Benchmark for Mg3Hg (R32)

Volume
- measured: 21.68 Å³/atom (diffraction)
- calculated, r²SCAN: 21.6 Å³/atom